DFT results

r2SCAN predicts that MgAgHf₂Zr₂Pd₂ [P4mm] (2 + 2 superlattice) has a formation energy of -0.4 eV/atom. r2SCAN gives intermetallic TiNb [P6̄m2] (1 + 1 superlattice) a volume of 18 Å³/atom. PET-MAD-S 1.6 (machine-learned potential) gives MoWSiGe₃ [Amm2] (1 + 1 superlattice) a formation energy of -0.1 eV/atom. PBEsol gives NbAsP [P2/c] (2 + 2 superlattice) a formation energy of -0.7 eV/atom. PBEsol gives intermetallic TiCu₂ [P6/mmm] a density of states within about 0.4 eV of the Fermi level of 0.714 states/eV per atom. PBEsol gives NdGa2Sb [P4/mmm] a lattice constant a of 4.448 Å, a lattice constant c of 4.371 Å, a density of 7.787 g/cm³, a mean distance to the nearest neighbour of 3.118 Å and a mean distance from Nd to its 12 nearest neighbours of 3.127 Å. TASK gives ordered Mg₀.₅Zn₀.₅Se [Cmmm] (1 + 1 superlattice) a hole mass (harmonic mean over directions) of 0.767 m_e. SCAN+rVV10 predicts that Sc₄SnGeS₂ [P2/c] (2 + 2 superlattice) has a density of states within about 0.4 eV of the Fermi level of 0.525 states/eV per atom. r2SCAN gives Cd₃S₂Se [Cc] a median energy of the optical transitions of 5.837 eV. PBEsol predicts that intermetallic HfTaMn₂ [P4/mmm] has a reflectance at 589 nm of 59.64 % and a refractive index at 193 nm of 1.371. MACE-MPA-0 (machine-learned potential) predicts that zirconium hafnium chromium selenide (ZrHfCrSe) [Pmma] (2 + 2 superlattice) has a formation energy of -0.3 eV/atom. PBEsol gives Ba₂PtCuBiSb [P6̄m2] (1 + 1 superlattice) a volume of 29 Å³/atom. HSE06 predicts that L10 VIr [P4/mmm] has a calculated band gap of 0.0 eV. r2SCAN gives intermetallic Hf₂CoPd [Amm2] a density of states within about 0.4 eV of the Fermi level of 0.692 states/eV per atom. PBEsol gives intermetallic TiCu₅ [Cmmm] a bulk modulus of 159 GPa. optB86b-vdW predicts that ordered Ta₀.₅Nb₀.₅S₂ [P3m1] (4 + 4 superlattice) has a density of states within about 0.4 eV of the Fermi level of 0.560 states/eV per atom. HSE06 gives ordered GeAs₀.₅P₀.₅ [Amm2] (1 + 1 superlattice) a density of states within about 0.4 eV of the Fermi level of 0.200 states/eV per atom. PET-OMat-S+D3(BJ) (machine-learned potential) predicts that SiGeS₂Se₂ [C2/m] (1 + 1 superlattice) has a formation energy of -0.4 eV/atom. r2SCAN gives Hf4InGaC2 [P-3m1] (3 + 3 superlattice) a density of 11.37 g/cm³, a mean distance to the nearest neighbour of 2.456 Å, a lattice constant a of 3.297 Å, a lattice constant c of 42.95 Å, a mean distance from Ga to its 12 nearest neighbours of 3.106 Å and a mean distance from In to its 12 nearest neighbours of 3.211 Å. optB86b-vdW predicts that lanthanum platinum germanide (LaPtGe₂) [Cmcm] (remark: doubtful: it includes the strain energy of another functional's geometry) has a formation energy of -1.0 eV/atom. rMS-RPBEl gives Rh3Mg2In [P4/mmm] a density of states within about 0.4 eV of the Fermi level of 0.460 states/eV per atom. PET-MAD-S 1.6 (machine-learned potential) gives MgCuAgSnTe₄ [P2] (2 + 2 superlattice) a bulk modulus of 43 GPa. HSE06@PBE gives Cs₂SnGeI₆ [R3m] (2 + 2 superlattice) (remark: doubtful: the k-mesh, or the interpolation on it, may be too coarse) a calculated band gap of 0.6 eV. When Cs2SnGeI6 (alloy, R3m) is measured, the band gap is 1.5 eV (film, optical absorption). r2SCAN gives ZrTiSi4 [Amm2] (1 + 1 superlattice) a density of 4.492 g/cm³, a mean distance to the nearest neighbour of 2.530 Å, a lattice constant a of 3.613 Å, a lattice constant b of 3.605 Å, a lattice constant c of 14.27 Å and a mean distance from Ti to its 10 nearest neighbours of 2.678 Å.